tetragonal Ba₃CaF₈ (I4/mmm, tetragonal) / hybrid DFT (HSE06) / calculated minimum vertical gap between the valence and conduction bands 8.73 eV
tetragonal ZnGa₂GeAs₄ (P4̄2c, tetragonal) / hybrid DFT (HSE06) / calculated minimum vertical gap between the valence and conduction bands 0.92 eV
tetragonal Pt₂OS (P4̄m2, tetragonal) / HSEsol / calculated minimum vertical gap between the valence and conduction bands 1.48 eV / calculated electronic band gap E_g with SOC included 1.02 eV / density ρ 12.14 g/cm^3 / energy above the lowest-energy combination of other phases 75 meV atom⁻¹
MgInSnAs3 (Imm2) / hybrid DFT (HSE06) / calculated minimum vertical gap between the valence and conduction bands 0.50 eV / calculated electronic band gap E_g with SOC included 0.43 eV
monoclinic LiLa₂SbO₆ (P2₁/c, monoclinic) / hybrid DFT (HSE06) / calculated minimum vertical gap between the valence and conduction bands 6.29 eV
tetragonal Hf₂N₂Po (P4₂/nmc, tetragonal) / hybrid DFT (HSE06) / calculated minimum vertical gap between the valence and conduction bands 1.51 eV / calculated electronic band gap E_g with SOC included 0.95 eV
monoclinic AlIrV₂O₈ (C2/m, monoclinic) / r²SCAN+U / calculated minimum vertical gap between the valence and conduction bands 1.50 eV
dolomite-type SrSn(BO₃)₂ / hybrid DFT (HSE06) / calculated minimum vertical gap between the valence and conduction bands 6.29 eV
orthorhombic HoErLuYO₆ (Ibca, orthorhombic) / DFT (r2SCAN) (remark: 4f levels left out) / calculated minimum vertical gap between the valence and conduction bands 4.34 eV
orthorhombic Ba₂AgO(PO₄) (Pbcm, orthorhombic) / hybrid DFT (HSE06) / calculated minimum vertical gap between the valence and conduction bands 3.50 eV / calculated electronic band gap E_g with SOC included 3.49 eV
trigonal Ga₂GeTe₂ (P3̄m1, trigonal) / hybrid DFT (HSE06) / calculated minimum vertical gap between the valence and conduction bands 0.82 eV / calculated electronic band gap E_g with SOC included 0.72 eV
chalcopyrite MgSiAs₂ (I4̄2d, tetragonal) / hybrid DFT (HSE06) / calculated minimum vertical gap between the valence and conduction bands 1.81 eV [experimental value: band gap = 1.83 eV]
TlSr2ScV2O10 (P-1) / B3LYP / calculated minimum vertical gap between the valence and conduction bands 4.91 eV / density ρ 4.77 g/cm^3 / energy above the lowest-energy combination of other phases 9 meV atom⁻¹
tetragonal CuIn₂PS₂ (I4̄m2, tetragonal) / hybrid DFT (HSE06) / calculated minimum vertical gap between the valence and conduction bands 1.04 eV / calculated electronic band gap E_g with SOC included 1.04 eV / density ρ 4.69 g/cm^3 / energy above the lowest-energy combination of other phases 15 meV atom⁻¹
tetragonal LiBaAgSnS₄ (I4̄, tetragonal) / hybrid DFT (HSE06) / calculated minimum vertical gap between the valence and conduction bands 2.73 eV / calculated electronic band gap E_g with SOC included 2.44 eV
In15RhO24 (C2) / hybrid DFT (HSE06) / calculated minimum vertical gap between the valence and conduction bands 1.53 eV / density ρ 7.12 g/cm^3
triclinic CuGe₁₂Si₁₆P₃ (P1, triclinic) / hybrid DFT (HSE06) / calculated minimum vertical gap between the valence and conduction bands 0.80 eV
trigonal Mg₅Zn₂As₂Te₄ (P3̄m1, trigonal) / hybrid DFT (HSE06) / calculated minimum vertical gap between the valence and conduction bands 1.65 eV
cubic Cu₃AuTiS₄ (P4̄3m, cubic) / hybrid DFT (HSE06) / calculated minimum vertical gap between the valence and conduction bands 2.28 eV / density ρ 5.53 g/cm^3 / energy above the lowest-energy combination of other phases 73 meV atom⁻¹
orthorhombic Y₂CdWO₇ (Cmcm, orthorhombic) / hybrid DFT (HSE06) / calculated minimum vertical gap between the valence and conduction bands 2.86 eV
monoclinic Mg₂ZrTiN₄ (P2/m, monoclinic) / r²SCAN+rVV10 / calculated minimum vertical gap between the valence and conduction bands 0.89 eV
monoclinic LaP₅O₁₄ (P2₁/c, monoclinic) / hybrid DFT (HSE06) / calculated minimum vertical gap between the valence and conduction bands 7.57 eV
rhombohedral Ba₂Ge₃Si (R32, rhombohedral) / hybrid DFT (HSE06) / calculated minimum vertical gap between the valence and conduction bands 0.47 eV
triclinic LiScHf₄Zr₁₅O₃₉ (P1, triclinic) / hybrid DFT (HSE06) / calculated minimum vertical gap between the valence and conduction bands 2.23 eV